Calculated properties

1. Ga3Al2PAs4 in R3m, +2% uniaxial strain along [0001]: TPSS computed smallest direct gap 0.882 eV
2. Ag2GeO2 in C2/c: HSE06@PBE computed smallest direct gap 2.246 eV
3. KCs$_3$BrICl$_2$ in P4/mmm, #123: HSE06@PBE computed smallest direct gap 5.128 eV
4. half-Heusler TaFeSb, under uniaxial strain of +3% in the [110] direction, other dimensions fixed: GW (G0W0@PBE) computed smallest direct gap 0.939 eV
5. ZrTiO$_4$ in I$\bar{4}$m2, #119: DFT (r2SCAN) computed smallest direct gap 3.113 eV [lab value: ZrTiO4 (alloy, Pbcn): band gap = 3.65 eV (diffuse reflectance at room temperature)]
6. vacancy-ordered double perovskite Cs$_2$HfI$_6$: DFT (r2SCAN) computed smallest direct gap 2.531 eV
7. BaSnZr$_2$O$_6$ in Amm2, #38: WC computed smallest direct gap 3.402 eV
8. Sc$_5$AlN$_6$ in C2/m, #12: hybrid DFT (HSE06) computed smallest direct gap 1.731 eV